Calculated properties

According to hybrid DFT (HSE06), BiPSe3 in P21/m has a theoretical smallest direct gap of 1.078 eV and a hole mass (harmonic mean over directions) of 0.269 m_e.

According to DFT (r2SCAN), the Mg-Co-Sn compound MgCo2Sn in P4/mmm has an elastic constant C13 of 118.4 GPa, an elastic constant C33 of 192.5 GPa, an elastic constant C44 of 102.1 GPa, a Poisson's ratio (Hill average) of 0.268, a longitudinal speed of sound in a polycrystal of 5.667 km/s and a transverse speed of sound in a polycrystal of 3.192 km/s.

At the DFT (r2SCAN) level, lutetium aluminum carbide (LuAlC) in Cmcm shows a volume of 15.3 Å³ per atom.

According to DFT (r2SCAN), ordered In0.5Ga0.25Al0.25Sb in Amm2 (biaxial ε_∥ = -0.5%, (001) plane) has a theoretical smallest direct gap of 0.241 eV.

According to PET-MAD-S 1.6+D3(BJ) (machine-learned potential), ordered Hg0.25Cd0.75S0.75Te0.25 in P3m1 (remark: without LO-TO splitting) has a highest zone-center phonon of 286 cm⁻¹.

At the DFT-PBEsol level, vanadium gallium carbide (V2GaC) in P63/mmc (+2% (0001) biaxial strain, out-of-plane dimension fixed) shows a density of states within about 0.2 eV of the Fermi level of 0.571 states/eV per atom, an energy relative to the unstrained cell of 12.18 meV/atom and a mean in-plane stress, positive in tension of 8.138 GPa.

According to rVV10, C12H16CdN2S8 in C2/m (biaxial ε_∥ = -1.6%, (010) plane) has a theoretical smallest direct gap of 1.254 eV.

At the DFT (LDA) level, C18H8N4O2 in P21/c shows a theoretical smallest direct gap of 1.200 eV.

According to DFT-PBEsol, ZnPb3S3Se in Pmmm has a density of states within about 0.2 eV of the Fermi level of 0.046 states/eV per atom.

According to PET-OMat-S (machine-learned potential), the Nb-Ru-Co-Al compound NbRuCoAl9 in R3 (remark: without LO-TO splitting) has a highest zone-center phonon of 400 cm⁻¹.

At the DFT-PBEsol level, the Cr-Pt-In compound CrPt2In in P4/mmm (biaxial ε_∥ = +1.2%, (001) plane) shows a theoretical band gap of 0.00 eV.

According to DFT (r2SCAN), strontium tin iridium oxide (Sr2SnIrO6) in C2/m has a formation energy of -2.10 eV per atom.

According to DFT (r2SCAN), the Ni-Pd-Sn compound Ni2PdSn2 in P3m1 (biaxial ε_∥ = +1%, (0001) plane) has a volume of 16.5 Å³ per atom.

According to vdW-DF-C09, Mo3IrN in Pm-3m (on the lattice of Cr3IrN) has a density of states within about 0.2 eV of the Fermi level of 0.661 states/eV per atom.

According to DFT-PBEsol, the Co-Ni-In compound CoNi2In3 in P4/mmm has a bulk modulus of 142 GPa.

According to HSE06+D3, ordered SbGaS0.5Se2.5 in Cm (ε_[001] = -1.5%, uniaxial) has a longest distance from Ga to its first shell of neighbours of 2.645 Å and a mean transverse strain of 0.299 %.

According to DFT (r2SCAN), rutile MoO2 has a lattice constant a of 4.638 Å, a lattice constant c of 3.195 Å, a density of 6.181 g/cm³ and a mean distance to the nearest neighbour of 2.000 Å. When it is measured, a = 4.847, c = 2.814 Å (diffraction). When MoO2 (distorted rutile, P21/c) is measured, the density is 6.47 g/cm³.

According to hybrid DFT (HSE06), Mg2CdZn2Se5 in I-4m2 (+1.2% uniaxial strain along [100]) has a theoretical smallest direct gap of 2.532 eV, an energy relative to the unstrained cell of 0.613 meV/atom and a uniaxial stress, positive in tension of 0.701 GPa.

According to mBJ, K2SiAs2 in Ibam has an electron effective mass of 1.07 electron masses.

At the MACE-MPA-0 (machine-learned potential) level, calcium copper zinc oxide (CaCu2Zn3O6) in P31m shows an elastic constant C44 of 13.73 GPa, a Poisson's ratio (Hill average) of 0.421, a longitudinal speed of sound in a polycrystal of 5.272 km/s, a transverse speed of sound in a polycrystal of 1.947 km/s and an elastic Debye temperature of 280.1 K.

At the hybrid DFT (HSE06) level, LuAsO3 in R3m shows a density of 5.929 g/cm³, a mean distance to the nearest neighbour of 1.863 Å, a lattice constant a of 5.974 Å, a lattice constant c of 8.097 Å and a mean distance from the As site to its 6 nearest neighbours of 2.516 Å.

At the HLE17 level, Cs3SbO4 in Imm2 (remark: doubtful) shows a hole mass (harmonic mean over directions) of 6.863 m_e.

At the optB88-vdW level, nickel silver bromide (NiAgBr6) in C2/m shows a formation energy of -0.68 eV per atom.

According to r2SCAN+rVV10, the Ti-Co-Al compound Ti2Co4Al3 in P-3m1 has a formation energy of -0.52 eV per atom.